First-principles data

DFT (r2SCAN) run on PdAu₃ in No. 139 (remark: without LO-TO splitting) finished: highest zone-center phonon = 165 cm-1
GFN1-xTB (tight binding) run on ordered InP₀.₆As₀.₄ in No. 44 (remark: without LO-TO splitting) finished: highest zone-center phonon = 343 cm-1
DFT (r2SCAN) run on Al2BiSbO8 in Cmmm (remark: without LO-TO splitting) finished: highest zone-center phonon = 779 cm-1
PET-OMat-S (machine-learned potential) run on zinc-blende BeS in F-43m, +2% uniaxial strain along [001] (remark: without LO-TO splitting) finished: highest zone-center phonon = 550 cm-1
MACE-MPA-0 (machine-learned potential) run on CaCu4Bi2 in R-3m (remark: without LO-TO splitting) finished: highest zone-center phonon = 165 cm-1
hybrid DFT (HSE06) run on Na₂CaHfTe₄ in No. 10 (remark: without LO-TO splitting) finished: highest zone-center phonon = 209 cm-1
PET-OMat-S (machine-learned potential) run on Cr₃N in No. 182, -4.5% (0001) biaxial strain (remark: without LO-TO splitting) finished: highest zone-center phonon = 726 cm-1
DFT (r2SCAN) run on hexagonal La2O3 in P-3m1 (remark: without LO-TO splitting) finished: highest zone-center phonon = 443 cm-1 [measured: highest zone-centre phonon 408 cm⁻¹ (single crystal, Raman spectroscopy)]
SevenNet-l3i5 (machine-learned potential) run on ordered Ta₁.₅Nb₀.₅W in No. 123 (remark: without LO-TO splitting) finished: highest zone-center phonon = 188 cm-1
PET-MAD-S 1.6 (machine-learned potential) run on ordered ZnSn₀.₅Ge₀.₅N₂ in No. 82 (remark: without LO-TO splitting) finished: highest zone-center phonon = 712 cm-1
PET-OMat-S (machine-learned potential) run on L12 TiPt₃ in No. 221, uniaxially strained by +2% along [111], zero transverse strain (remark: without LO-TO splitting) finished: highest zone-center phonon = 167 cm-1
DFT (r2SCAN) run on Cu₂HgGeTe₂SSe in No. 8 (remark: without LO-TO splitting) finished: highest zone-center phonon = 317 cm-1
DFT (PBEsol) run on NbRh in No. 123 (remark: without LO-TO splitting) finished: highest zone-center phonon = 221 cm-1
DFT (LDA) run on ordered PbS₀.₅Te₀.₅ in No. 31 (remark: without LO-TO splitting) finished: highest zone-center phonon = 193 cm-1
SevenNet-0 (machine-learned potential) run on NaCuHgSnSe4 in I-4, -1.2% biaxial strain in the (110) plane (remark: without LO-TO splitting) finished: highest zone-center phonon = 197 cm-1
DFT (PBEsol) run on ZnAlPS in No. 160 (remark: without LO-TO splitting) finished: highest zone-center phonon = 454 cm-1